W4AlGeC2 (P-6m2)
functional: HSEsol
volume per atom: 13.0 Å³ per atom

Nb3MoC4 (I4/mmm)
functional: r²SCAN
volume per atom: 11.0 Å³ per atom

Mn7CoB4 (Amm2)
functional: GGA-PBEsol
remark: doubtful
volume per atom: 8.5 Å³ per atom

Ga2AlAg3S6 (P31m), P31m order with 33% unlike pairs
functional: r²SCAN
volume per atom: 18.7 Å³ per atom

Al2GaSc3N6 (Cm), -0.8% uniaxial strain along [001]
functional: PET-MAD-S 1.6+D3(BJ) (machine-learned potential)
volume per atom: 11.9 Å³ per atom

NaAu3ZrSe2S2 (Cmm2)
functional: GGA-PBEsol
remark: doubtful: two programs disagree under PBEsol
volume per atom: 24.8 Å³ per atom

Sn2BiAuCu (P3m1)
functional: HISS
volume per atom: 23.4 Å³ per atom

Ni6NbSi (P4/mmm)
functional: r²SCAN
volume per atom: 11.3 Å³ per atom

C6H2Br2N2O (P2_12_12_1), at 2 GPa
functional: rVV10
volume per atom: 12.5 Å³ per atom
measured: C6H2Br2N2O (P212121) at ambient pressure: volume 13.87 Å³/atom (200 K, diffraction)

zinc diarsenide (Pa-3)
functional: SCAN+rVV10
volume per atom: 19.1 Å³ per atom
measured: ZnAs2 (P21/c): volume 23.29 Å³/atom (diffraction)

C2H8ZnN2O4Te2 (P2_1/c), at 8 GPa
functional: r²SCAN+rVV10
volume per atom: 10.5 Å³ per atom

AuTaS3 (Cmcm), at 8 GPa
functional: r²SCAN
volume per atom: 17.4 Å³ per atom

TaSbRh6 (P4/mmm), -3.6% uniaxial strain along [110]
functional: r²SCAN
volume per atom: 14.5 Å³ per atom

C4H4TlI3N2 (P-1)
functional: rVV10
volume per atom: 20.2 Å³ per atom

GaAlIn2Pd12 (I4/mmm)
functional: GGA-PBEsol
volume per atom: 15.0 Å³ per atom

Mg3Zn3Se5Te (P3m1)
functional: GGA-PBEsol
volume per atom: 25.2 Å³ per atom

Sr3Ag2Zn2As4 (P-3m1)
functional: optPBE-vdW
volume per atom: 24.9 Å³ per atom

Sn2CuAuPd4 (Pmmm), -4.5% biaxial strain in the (001) plane
functional: GGA-PBEsol
volume per atom: 15.3 Å³ per atom

Pt2HfNbTe8 (C2/m)
functional: r²SCAN+rVV10
volume per atom: 27.5 Å³ per atom

OsY2LiO6 (P2_1/c)
functional: GGA-PBEsol
volume per atom: 11.2 Å³ per atom

Sn7Co2Ca (I4/mmm)
functional: r²SCAN
volume per atom: 22.0 Å³ per atom

potassium cyanide (R3m), at 5 GPa
functional: TM
volume per atom: 15.9 Å³ per atom

Ba3NiO4 (R-3c)
functional: GGA-PBEsol
volume per atom: 17.8 Å³ per atom

BiGdSO2 (Cm)
functional: GGA-PBEsol
volume per atom: 19.8 Å³ per atom